First-principles data

## AsGa4PSb2 [I-4, #82]
PET-OMAD-S (machine-learned potential) results
remark: without LO-TO splitting
highest optical phonon frequency at Γ: 338 1/cm

## NbO8TaY2 [P2, #3]
r2SCAN+rVV10 results
computed E_g: 4.12 eV

## ordered AlAs0.25Sb0.75 [P3m1, #156]
GGA-PBEsol results
shear modulus (VRH average): 29.75 GPa
Young's modulus (Voigt–Reuss–Hill average): 75.97 GPa
C11: 99.76 GPa
C12: 38.54 GPa
C13: 29.13 GPa

## CuIr2Mg8Mn [P422, #89]
GGA-PBEsol results
remark: not the ground state
mean atomic volume: 18.3 A^3/atom

## Br3ClH3I2Li3 [Cm, #8]
r2SCAN meta-GGA results
volumetric mass density: 2.954 g/cm³
average nearest-neighbour interatomic distance: 1.999 angstrom
a: 7.279 angstrom
cell parameter along the b axis: 12.76 angstrom
c: 7.560 angstrom
∠(a, c) of the conventional cell: 117.7 degrees

## AlC3Ga2Zr6 [C2/m, #12]
HSE03 results
density of electronic states g(E) within roughly 0.4 eV on either side of the Fermi level: 0.300 states/eV per atom
mixing energy relative to Zr2GaC and Zr2AlC in the R-3m structure: 3.000 meV/atom

## MoO4Sn [P213, #198]
r2SCAN meta-GGA results
a: 7.329 angstrom
volumetric mass density: 4.701 g/cm³
average nearest-neighbour interatomic distance: 1.832 angstrom
shortest O nearest-neighbour distance: 1.746 angstrom
maximum distance from O to its first-shell neighbors: 1.775 angstrom
expt.: a = 7.263 Å (powder XRD)

## ClLaLiN [R3m, #160]
HSE06 hybrid DFT results
remark: doubtful
hole effective mass (harmonic mean over directions): 1.229 mₑ

## OSc3Zn [P63/m, #176]
MACE-MPA-0 (machine-learned potential) results
shear modulus (VRH average): 36.11 GPa
Young's modulus (Voigt–Reuss–Hill average): 95.67 GPa
C11: 181.2 GPa
C12: 68.37 GPa
C13: 37.90 GPa
C33: 171.6 GPa

## La3ScS4 [Cmmm]
HSE06 hybrid DFT results
remark: doubtful: it includes the strain energy of another functional's geometry
formation enthalpy: -2.22 eV per atom

## TaRuCoCu [F-43m]
RPA@r2SCAN results
formation enthalpy: -0.04 eV per atom

## Pb6SSe5 [C2/m, #12]
DFT-LDA results
remark: doubtful: it includes the strain energy of another functional's geometry
formation enthalpy: -0.51 eV per atom

## AlMnNiW [F-43m, #216]
GGA-PBEsol results
lowest zone-center optical phonon frequency (negative if imaginary): 181.5 1/cm

## AgAsBi2S2 [I-4m2, #119], external pressure of 1 GPa
GGA-PBEsol results
lowest zone-center optical phonon frequency (negative if imaginary): 14.25 1/cm

## CsF4MgTl [I4mm, #107]
WC results
formation enthalpy: -2.77 eV per atom

## Mn2As (dimanganese arsenide) [P4/nmm, #129], uniaxially strained by +1% along [100]
mTASK results
density of electronic states g(E) within roughly 0.2 eV on either side of the Fermi level: 0.526 states/eV per atom
spin polarisation in the vicinity of the Fermi level: -45.90 %
maximum site-projected spin moment: 4.312 μ_B
expt.: unstrained Mn2As (Cu2Sb (C38) type, P4/nmm): ordered moment = 3.5 μB (for Mn, 298 K, B site, neutron diffraction)

## ordered Mg0.75Zn0.25O [P4/nmm, #129], under biaxial strain of -2.25% in the (001) plane
PET-OMAD-S (machine-learned potential) results
mean atomic volume: 9.2 A^3/atom

## BrF2Na [P63/mmc, #194]
BEEF-vdW results
hole effective mass (harmonic mean over directions): 1.539 mₑ

## ordered Hf1.5Ti0.5Rh [P4mm, #99], under biaxial strain of -2.25% in the (001) plane
PET-OMAD-S (machine-learned potential) results
remark: without LO-TO splitting
highest optical phonon frequency at Γ: 257 1/cm

## ordered AlP0.75As0.25 [R3m, #160], external pressure of 8 GPa
HSE06 hybrid DFT results
computed lowest direct band-gap energy E_dir: 2.916 eV

## Mo4WRu [P4/mmm], on the lattice of Ta4WRu
TPSS results
density of electronic states g(E) within roughly 0.2 eV on either side of the Fermi level: 1.049 states/eV per atom

## SnS (tin(II) sulfide) [P3m1, #156], +1.5% biaxial strain in (0001), no Poisson relaxation
r2SCAN+rVV10 results
E_strain: 2.907 meV/atom
average of the two in-plane principal stresses (tension taken as positive): 1.152 GPa

## Bi2OTe2 [C2/m, #12]
SevenNet-0+D3(BJ) (machine-learned potential) results
formation enthalpy: -0.52 eV per atom

## HfZrTa2N2 [Imma]
r2SCAN meta-GGA results
mean atomic volume: 14.3 A^3/atom